First-principles data

Q: What does r²SCAN give for arsenopyrite iron arsenic sulfide (-2.25% biaxial strain in the (001) plane)?
A: The energy relative to the unstrained cell is 19.08 meV/atom and the mean in-plane stress, positive in tension is -9.973 GPa.

Task: estimate the GGA-PBE result for CdZn3S2Te2 (P-4m2, #115) (+1.6% biaxial strain in the (001) plane).
Answer: strain normal to the (001) plane -1.920 %

Q: What does GGA-PBEsol give for Hf2CoNi3Si4 (C222, #21) (-1% uniaxial strain along [100])?
A: The magnetic moment is 0.07 μB per atom.

Task: estimate the r²SCAN result for tetragonal yttrium oxychloride (P4/nmm, #129) (+3.38% shear strain between [001] and [100]).
Answer: energy relative to the unstrained cell 1.853 meV/atom and shear stress 1.034 GPa

Q: What does LDA give for Ta3MoTe8 (P-6m2)?
A: The calculated band gap is 0.00 eV.

Q: What does SevenNet-0 (machine-learned potential) give for zirconium carbosulfide MAX phase (P63/mmc, #194)?
A: The formation energy is -1.35 eV per atom.

Q: What does GGA-PBE give for La2RuScO6 (P4/mmm) (at 3 GPa)?
A: The calculated band gap is 0.00 eV.

In the lab, CO2 (Pa-3) shows a volume of 14.82 Å³/atom (150 K, diffraction).
Q: What does MACE-MPA-0 (machine-learned potential) give for carbon dioxide (P6422, #181)?
A: The volume is 8.6 Å³ per atom.